First-principles data

LiTlS (space group No. 156) by PET-OMat-S (machine-learned potential) => bulk modulus B 15 GPa
AgGeSiP3 (space group No. 1) by HSE06 => average volume per atom 20 Å3/atom
digallium pentatelluride (space group No. 12) by r2SCAN+D3(BJ) => average volume per atom 32 Å3/atom
In3Ga3As4P2 (space group No. 156) by TASK => calculated minimum direct band gap 0.869 eV
Y3SnSb4 (space group Pm-3m) by HSE06 => DOS near EF (about ±0.4 eV) 0.206 states/eV per atom
Pt3Zn (space group I4/mmm), on the lattice of Ir3Zn by PBEsol => DOS near EF (about ±0.2 eV) 1.040 states/eV per atom, average Fermi velocity 2.883 10⁵ m/s, unscreened plasma energy averaged over polarisation directions 4.831 eV, basal-plane Drude plasma energy ħω_p 4.989 eV, (ρλ)_avg over directions 8.813 10⁻¹⁶ Ω m², ab-plane ρ × λ 7.515 10⁻¹⁶ Ω m²
Y6Al2O (space group No. 225) by HSE06 => calculated energy gap 0.0 eV
Ta2TiFe3Co3Si3 (space group No. 44) by PBEsol => DOS near EF (about ±0.4 eV) 0.466 states/eV per atom, spin polarization ratio near the Fermi energy 62.64 %, shear modulus (VRH average) 83.98 GPa, E_Hill 226.3 GPa, largest normal-mode wavenumber at the simulation cell's Brillouin-zone center 345.0 1/cm, maximum site-projected spin moment 0.934 μ_B
Ta2Se3 (space group No. 11), -2.4% biaxial strain in the (100) plane by PBEsol => DOS near EF (about ±0.2 eV) 0.353 states/eV per atom, E_strained − E_unstrained 14.24 meV atom⁻¹, average in-plane stress (tensile positive) -5.041 GPa
Nb3Ag2 (space group No. 69) by MS1 => DOS near EF (about ±0.4 eV) 0.621 states/eV per atom
Fe5Rh (space group No. 12) by vdW-DF-C09 => DOS near EF (about ±0.2 eV) 0.723 states/eV per atom, spin polarization ratio near the Fermi energy 8.92 %, maximum site-projected spin moment 2.684 μ_B
ordered BiSeI0.25Br0.75 (space group No. 8) by r2SCAN+D4 (remark: doubtful: it includes the strain energy of another functional's geometry) => energy relative to the composition-weighted average of BiSeI and BiSeBr in their P21/m forms 1.371 meV atom⁻¹
CsAgMgTe2 (space group No. 119) by r2SCAN => E_f -1.0 eV per atom
RuCu (space group Amm2) by optB86b-vdW => E_f 0.3 eV per atom
B1 zinc oxide, -1% uniaxial strain along [111] by rigid-ion Morse (force field) => average volume per atom 9 Å3/atom; vs experiment: unstrained ZnO (P63mc): volume 11.90 Å³/atom (298 K, diffraction)
Na2LaO6I (space group No. 148), -1% biaxial strain in the (11-20) plane by DD-PBE0 => calculated energy gap 5.8 eV
ZrTiNiSi3 (space group No. 38) by r2SCAN => lowest q = 0 optical phonon frequency ν_opt (minus sign if imaginary) 92.20 1/cm
Ta3Ga (space group No. 223) by SevenNet-0 (machine-learned potential) => E_f -0.2 eV per atom
RhCoP (space group No. 129) by SOGGA => DOS near EF (about ±0.2 eV) 0.777 states/eV per atom
HfNi2Cu (space group No. 139) by r2SCAN => DOS near EF (about ±0.2 eV) 0.378 states/eV per atom, average Fermi velocity 4.881 10⁵ m/s, unscreened plasma energy averaged over polarisation directions 4.623 eV, basal-plane Drude plasma energy ħω_p 4.442 eV, ħω_p,c 4.965 eV, (ρλ)_avg over directions 12.79 10⁻¹⁶ Ω m²
Hf3PtSe8 (space group P-3m1), +0.8% biaxial strain in the (0001) plane by HSEsol+SOC => calculated energy gap 0.7 eV
Ca6ZrSe8 (space group No. 225), -2.25% biaxial strain in the (001) plane by r2SCAN => calculated energy gap 2.0 eV
ordered Sn0.25Si0.75 (space group No. 166) by HSE06 => calculated energy gap 0.7 eV
ordered GeSe0.75Te0.25 (space group No. 65) by LDA => E_f -0.2 eV per atom
Nb3Ir (space group No. 223), +0.5% biaxial strain in the (001) plane by MACE-MPA-0 (machine-learned potential) => average volume per atom 17 Å3/atom; vs experiment: unstrained Nb3Ir (Pm-3n): volume 16.89 Å³/atom (diffraction)
PbSi2Ge3 (space group No. 44) by HSE06 => E_f 0.1 eV per atom
ScCo2Ag (space group No. 123) by r2SCAN => magnetic moment 0.5 μ_B/atom
ordered In0.6Ga0.2Al0.2N (space group No. 160) by r2SCAN => a 3.369 angstrom, lattice constant c 41.72 angstrom, mass density 6.210 g/cm3, avg. NN distance rNN 2.007 angstrom, min. Ga–1NN distance 1.919 angstrom, longest center-to-vertex distance in the Ga coordination polyhedron 2.034 angstrom
ordered W0.25Mo0.75Te2 (space group No. 44) by r2SCAN+rVV10 => longest center-to-vertex distance in the Mo coordination polyhedron 2.724 angstrom
NaBrF2 (space group P63/mmc) by BEEF-vdW (remark: doubtful: the cell is unstable against strain in DFT) => elastic tensor component C11 35.60 GPa, elastic tensor component C12 12.04 GPa, elastic tensor component C13 19.61 GPa, elastic tensor component C33 75.10 GPa, elastic tensor component C44 -3.53 GPa
Ti4GaGe (space group P-6m2) by PBEsol => elastic tensor component C33 242.6 GPa, elastic tensor component C44 74.53 GPa, polycrystalline Poisson's ratio ν (Hill average) 0.269, longitudinal acoustic velocity (polycrystalline average) 6.296 km/s, aggregate shear-wave velocity VS 3.539 km/s, elastic Debye temperature θD 471.5 K
chalcopyrite magnesium silicon arsenide, -0.8% biaxial strain in the (100) plane by r2SCAN (remark: without LO-TO splitting) => highest Γ-point phonon frequency 398 1/cm